At the r²SCAN level, Si substituting for P in BaSnP2O8 (space group C2/m) (25% Si) shows a unit-cell edge length a of 8.285 angstrom, a lattice constant b of 5.331 angstrom, a c-axis lattice parameter of 7.853 angstrom, an average bond length at the dopant site (4 nearest neighbors) of 1.618 angstrom and a relative change in volume per atom of 1.490 %.

At the PBEsol level, a thin (112̄0)-oriented layer of WTiC₂ (slab thickness ca. 8 Å, Miller indices {110} referred to the underlying cubic lattice) shows a unit-cell edge length a of 5.270 angstrom, a lattice constant b of 5.294 angstrom, a mean nearest-neighbour (NN) spacing of 2.077 angstrom and a z_max − z_min of the atomic positions of 6.180 angstrom.

According to r²SCAN, a Bi(Sn) center in dolomite-type SrB₂SnO₆ (space group R3̄) (1 out of 4) has a unit-cell edge length a of 4.984 angstrom, a c-axis lattice parameter of 17.06 angstrom, an average bond length at the dopant site (6 nearest neighbors) of 2.222 angstrom and a relative change in volume per atom of 2.617 %.

According to PBEsol, MnVP₂ (space group Pmn2₁) has a unit-cell edge length a of 3.072 angstrom, a lattice constant b of 5.277 angstrom, a c-axis lattice parameter of 5.930 angstrom, a mass density of 5.798 g cm⁻³, a mean nearest-neighbour (NN) spacing of 2.300 angstrom and a shortest interatomic distance d_min of 2.293 angstrom.

According to r2SCAN+D3(BJ), TiPt₃SSe₇ (space group Pm) has a unit-cell edge length a of 6.205 angstrom, a lattice constant b of 3.645 angstrom and a c-axis lattice parameter of 11.41 angstrom.

At the rVV10 level, C (space group Fmmm) shows a unit-cell edge length a of 2.471 angstrom and a lattice constant b of 4.278 angstrom. Measurements on it find a = 2.456, b = 4.254, c = 6.696 Å (diffraction, on the paper's own axes).

At the PBE level, Ga₂Al₃P₂As₃ (space group Cm) shows a unit-cell edge length a of 13.23 angstrom, a lattice constant b of 3.993 angstrom, a c-axis lattice parameter of 9.774 angstrom, a mass density of 3.749 g cm⁻³, a mean nearest-neighbour (NN) spacing of 2.415 angstrom and an interaxial angle β in the conventional cell of 119.5 deg.

At the r²SCAN level, Mn substituting for Ti in Ta2TiMoC2 (space group P3m1) (1 in 4) shows a unit-cell edge length a of 3.070 angstrom, a c-axis lattice parameter of 9.661 angstrom, an average bond length at the dopant site (3 nearest neighbors) of 2.115 angstrom and a relative change in volume per atom of -0.788 %.

According to PBEsol, PbSiS₃ (space group R3c) has a unit-cell edge length a of 6.599 angstrom and a c-axis lattice parameter of 21.23 angstrom.

According to PBE, a F(O) center in ZrO₂ (space group Ccce) (25% F doping, +1.5% biaxial strain in the (110) plane) has a unit-cell edge length a of 5.200 angstrom, a lattice constant b of 5.224 angstrom, a c-axis lattice parameter of 5.363 angstrom, an average bond length at the dopant site (2 nearest neighbors) of 2.249 angstrom and a relative change in volume per atom of 1.141 %.

At the PBE level, W4Mo (space group C2/m) shows a unit-cell edge length a of 13.12 angstrom, a lattice constant b of 4.496 angstrom, a c-axis lattice parameter of 2.755 angstrom, a mass density of 17.15 g cm⁻³, a mean nearest-neighbour (NN) spacing of 2.753 angstrom and an interaxial angle β in the conventional cell of 98.02 deg.

According to PBEsol, Si2GeSn (space group R3m) has a unit-cell edge length a of 4.080 angstrom, a c-axis lattice parameter of 20.00 angstrom, a mass density of 4.275 g cm⁻³, a mean nearest-neighbour (NN) spacing of 2.422 angstrom and a shortest distance between non-H atoms of 2.340 angstrom.

According to PBEsol, a thin (111)-oriented layer of La₃Mg (with a thickness of about 12 Å) has a unit-cell edge length a of 7.116 angstrom, a mean nearest-neighbour (NN) spacing of 3.431 angstrom and a z_max − z_min of the atomic positions of 8.640 angstrom.

At the PBE level, a sheet of Sb2Te3 shows a unit-cell edge length a of 4.294 angstrom, a lattice constant b of 10.78 angstrom, a mean nearest-neighbour (NN) spacing of 2.928 angstrom, a z_max − z_min of the atomic positions of 6.506 angstrom and a mean bond length at the Sb site for 3-fold coordination of 2.962 angstrom.

At the PBEsol level, YbTlSSe (space group R3m) shows a unit-cell edge length a of 4.021 angstrom and a c-axis lattice parameter of 21.72 angstrom.

According to r²SCAN, In₂GaAlO₆ (space group P6̄m2) has a unit-cell edge length a of 3.293 angstrom and a c-axis lattice parameter of 11.97 angstrom.